LDA run on Pt2PbSn2 intermetallic in P6_3/mmc finished: mass density = 12.81 g/cc, density of states at the Fermi level = 0.40 per eV per atom
r²SCAN run on wurtzite lithium chloride finished: E_f = -2.07 eV atom⁻¹ [observed: LiCl (Fm-3m): formation enthalpy -408.5 kJ/mol (compiled standard enthalpy)]
r2SCAN+rVV10 run on CaThIr intermetallic in F-43m finished: mass density = 9.53 g/cc, signed distance to the hull of all other phases (positive above) = 250 meV per atom, cohesive energy of the solid = 5.84 eV atom⁻¹, density of states at the Fermi level = 1.33 per eV per atom
r2SCAN+rVV10 run on gallium antimonate (GaSbO4) in Cmmm, (100) surface plane finished: ionization potential (IP) = 8.12 eV
r²SCAN run on GaN: GaN with 1 C and 1 O added, and 1 N removed, in charge state +2, structure 0c1b67 finished: E − E_initial = -4.99 eV
r²SCAN run on WNi2P3 in P-6m2 finished: mass density = 8.35 g/cc, signed distance to the hull of all other phases (positive above) = 36 meV per atom, cohesive energy of the solid = 5.04 eV atom⁻¹, density of states at the Fermi level = 0.31 per eV per atom
r²SCAN run on Ba2CdAs2 in Cmc21, neutral Cd vacancy finished: vacancy-induced change in total magnetic moment = 0.00 μB
HSE (25% exact exchange in Si, 33% in Ge) defect energies with mass action run on Si, doped with 10^18.15 cm⁻³ B, grown at 1200 °C finished: log₁₀(p/cm⁻³) = 18.11, solid solubility as log10(atoms/cm³) = 19.68, supersaturation in energy terms = -0.569 eV
r2SCAN+rVV10 run on HgBeO2 (mercury beryllium oxide) in P4_2/mmc finished: mass density = 4.61 g/cc, cohesive energy of the solid = 4.08 eV atom⁻¹
r²SCAN run on RhSn intermetallic in Pnma, NM calculation finished: V/N = 18.7 A^3/atom [observed: RhSn (P213): volume 16.92 Å³/atom (diffraction)]
r2SCAN+rVV10 run on LiMgI3 (lithium magnesium iodide) in P-31m, (0001) surface plane finished: surface energy per unit area = 0.07 J m-2
r²SCAN run on rubidium pentafluoroantimonate (Rb2SbF5) in Cmcm finished: E_f = -2.83 eV atom⁻¹
GGA-PBE run on YRu2B2 in Fddd finished: V/N = 14.4 A^3/atom
GGA-PBE run on In5Hg5Sb6Te4 in P-4m2 finished: mass density = 6.39 g/cc, signed distance to the hull of all other phases (positive above) = 39 meV per atom, cohesive energy of the solid = 2.02 eV atom⁻¹, density of states at the Fermi level = 0.27 per eV per atom
r²SCAN run on barium azide (Ba(N3)2) in P2_1/m finished: V/N = 16.2 A^3/atom
r²SCAN run on CsLi2Sb (cesium lithium antimonide) in P6_3/mmc finished: mass density = 3.43 g/cc, cohesive energy of the solid = 2.30 eV atom⁻¹
HSE06 run on CsK4F5 in I4/m finished: calculated band gap = 7.28 eV
r²SCAN run on H|Si1Ge2Si1|CH3 at +1.9% strain with 21×10¹² electrons per cm² finished: band gap change due to the Stark effect = -19 meV, gate voltage = 2.63 V, capacitive equivalent oxide thickness (CET) = 1.73 nm
GGA-PBE run on BaRh intermetallic in Pm-3m finished: V/N = 26.5 A^3/atom
r²SCAN run on Zr2CoNi5 in Amm2 finished: net magnetic moment μ = 0.00 μ_B/atom
r²SCAN run on AcPdGe (actinium palladium germanide) in P-6m2 finished: net magnetic moment μ = 0.00 μ_B/atom
r²SCAN run on cubic yttrium oxyfluoride in F-43m finished: mass density = 5.28 g/cc, signed distance to the hull of all other phases (positive above) = 47 meV per atom, cohesive energy of the solid = 6.78 eV atom⁻¹ [observed: YOF (rhombohedral, R-3m): density 5.23 g/cm³ (powder, X-ray density, X-ray diffraction)]
GGA-PBE run on Pt6Bi2P in I4/mmm finished: mass density = 16.11 g/cc, signed distance to the hull of all other phases (positive above) = 27 meV per atom, cohesive energy of the solid = 4.89 eV atom⁻¹, density of states at the Fermi level = 0.52 per eV per atom
r²SCAN run on potassium tetrafluorozincate (K2ZnF4) in Pbam finished: mass density = 3.36 g/cc, cohesive energy of the solid = 3.77 eV atom⁻¹
r²SCAN run on KNa2AlH6 (potassium sodium aluminum hydride) in R3 finished: mass density = 1.61 g/cc, signed distance to the hull of all other phases (positive above) = 19 meV per atom, cohesive energy of the solid = 2.35 eV atom⁻¹
HSE06+D3 run on ZrNBr in R-3m finished: calculated band gap = 2.33 eV
VASP (PBEsol with hybrid band edges) run on CuAlS2 doped to 10^17.2 cm⁻³ with phosphorus and prepared at a growth temperature of 600 °C, a copper share of 0.8 and an anion share of 0.4 finished: log10 of the compensating charge concentration in cm⁻³ = 17.19, supersaturation in energy terms = 0.797 eV
BEEF-vdW run on Ba3Pd8 intermetallic in R3m finished: mass density = 8.24 g/cc, density of states at the Fermi level = 0.82 per eV per atom
r²SCAN run on CH3|Si2|Cl at +1.5% strain with 23×10¹² electrons per cm² finished: gate voltage = 3.64 V, capacitive equivalent oxide thickness (CET) = 1.62 nm
r²SCAN run on perovskite calcium zirconium sulfide finished: mass density = 3.39 g/cc, signed distance to the hull of all other phases (positive above) = 25 meV per atom, cohesive energy of the solid = 5.36 eV atom⁻¹
Our DFT code (r2SCAN) run on ZnTe:As ([As] = 10^17 cm⁻³, growth temperature 1000 °C, anion share 0.66) finished: log₁₀(p/cm⁻³) = 18.87, acceptor ionization energy = 0.0447 eV, solid solubility as log10(atoms/cm³) = 20.04, supersaturation in energy terms = -1.04 eV
GGA-PBEsol run on CdSe on GaIn3As4 (ε = +0%) with cation-first stacking finished: absolute strain in the barrier layer = 1.67 %